DFT results

crystal & space group & system & functional & remark & result & experiment \\
\hline
chalcopyrite CdGeP2 & I-42d & (110) surface, 6.1 Å film & GGA-PBEsol & - & ionization energy 5.45 eV & - \\
AgInTe2 & R-3m, no. 166 & (11-20) slab, thickness t = 4.2 Å & GGA-PBEsol & - & γ_surf 0.26 J/m^2 & - \\
SnO & Pmn21 & sheet, 4 layers & r²SCAN+rVV10 & - & cleaving energy 0.38 J/m^2 & - \\
rutile-type SiO2 & - & biaxially strained by +1.2% in the (001) plane & vdW-DF & - & calculated largest gap near EF 4.989 eV; calculated energy separation between the highest filled and lowest empty states 4.989 eV & unstrained SiO2 (P42/mnm): optical gap = 8.75 eV (single crystal, 290 K, optical absorption threshold) \\
PtPdSi2 & Pmc2_1, no. 26 & (010) slab, thickness t = 12.2 Å & MACE-MPA-0 (machine-learned potential) & - & γ_surf 1.75 J/m^2 & - \\
Ge3Si3N8 & Imm2, no. 44 & neutral N vacancy (VN) (site 2 of 4), 28-atom simulation cell, with respect to the elemental phases & PET-OMat-S (machine-learned potential) & - & defect formation energy 3.45 eV & - \\
In4GaAlP6 & Pm & C substituting for P (next to 2 Ga and 2 In), 1 in 12 & PET-OMAD-S (machine-learned potential) & - & substitutional energy 3.07 eV & - \\
RhCo & R-3m & (11-20) surface, 9.1 Å film & r²SCAN & - & DOS near EF (about ±0.2 eV) 0.913 states/eV per atom; spin polarization around the Fermi energy -59.40 %; highest spin magnetic moment among all atomic sites 2.167 Bohr magnetons & - \\
ZrN & P6_3/mmc, no. 194 & (10-10) slab, thickness t = 5.5 Å & PET-OMAD-S (machine-learned potential) & - & γ_surf 2.05 J/m^2 & - \\
Mg2CaSn2S5 & I4/mmm & (100) surface, 6.0 Å film & GGA-PBE & - & avg. NN distance rNN 2.643 Å; distance between the top and bottom atomic planes of the slab 4.076 Å; shortest interatomic distance 2.430 Å & - \\
SnSi3 & Fmm2 & (010) surface, 4.8 Å film, hydrogen-capped & GGA-PBEsol & - & calculated band gap Eg 0.96 eV & - \\
Sb2SeSI2 & Pmc2_1, no. 26 & - & PBE+D3(BJ) & - & CBM effective mass 0.31 m_e & - \\
GeSb2Se2Te2 & R3m, no. 160 & free-standing 2D crystal, 2-layer & rev-vdW-DF2 & - & avg. NN distance rNN 2.872 Å; geometric thickness (center to center of the outermost atoms) 24.53 Å; mean layer spacing 13.59 Å & - \\
Sc2Ge2S5 & - & Hf-on-Sc substitution (HfSc) in a sheet, Hf doping level: 25% & rev-vdW-DF2 & doubtful & work function φ 5.66 eV & - \\
hcp Fe & P63/mmc & - & GGA-PBEsol & - & DOS near EF (about ±0.2 eV) 1.175 states/eV per atom; Fermi velocity averaged over the Fermi surface 3.710 10⁵ m/s & - \\
ScVB2 & Pmn2_1, no. 31 & (100) slab, thickness t = 7.6 Å & GGA-PBEsol & - & γ_surf 2.73 J/m^2 & - \\